[PW91] BiTaO4 in C2/c: average volume per atom = 13.6 A^3/atom [expt.: BiTaO4 (Pnna): volume 13.72 Å³/atom (diffraction)]
[LDA] SnReS3Se in P3m1: total magnetic moment per atom = 0.14 Bohr magnetons per atom
[LDA] anti-Ruddlesden–Popper Ca4Bi2O: minimum optical phonon frequency ω_min at the Γ point (imaginary modes negative) = 61.74 cm-1
[HSE06@PBE] Ge3N4 in I-43d, (110) biaxial strain, ε = -2.25%: calculated bandgap energy = 3.23 eV
[PBE] K6TaNbO16 in C2: calculated minimum vertical band gap = 3.038 eV
[rigid-ion Morse (force field)] Mg3ZnO4 in Pm-3m, (001) biaxial strain, ε = +1.6%: average volume per atom = 9.6 A^3/atom
[LDA] GeSb2S2Te2 in R3m: hole conductivity effective mass (directional harmonic mean) = 0.384 mₑ
[r2SCAN+D3(BJ)-ATM] NaNbCl6, nanosheet, in-plane strain: +3%, biaxial: VBM depth below vacuum = 8.06 eV
[PBEsol] AuPdSn2 in P-31m, at 4 GPa: average volume per atom = 20.2 A^3/atom
[SevenNet-0 (machine-learned potential)] clinopyroxene CaMgSi2O6: average volume per atom = 11.4 A^3/atom [expt.: volume 10.97 Å³/atom (diffraction)]
[PBE] MoMnCo21B6 in F-43m: lattice parameter along the a axis = 10.43 Å
[BLYP] In5GaSe6, nanosheet, in-plane strain: +1%, biaxial (remark: doubtful): electron affinity χ = 4.06 eV
[HSE06@PBE] Mo4SSe7 in P3m1, (0001) biaxial strain, ε = +1.6%: calculated bandgap energy = 0.95 eV
[GW (G0W0 from PBE)] WMoS2Se2 in P-6m2, +2% uniaxial deformation along [1-100] (remark: doubtful): calculated bandgap energy = 1.15 eV [expt.: WMoS2Se2 (alloy, P63/mmc): optical gap 1.74 eV (nanostructure, UV-Vis absorbance)]
[PBE] Na4CaCS in P-6m2 (remark: doubtful): electronic density of states near the Fermi level (within about 0.2 eV) = 0.123 states/eV per atom
[PBEsol] NbW2Ta in P4mm: average volume per atom = 16.5 A^3/atom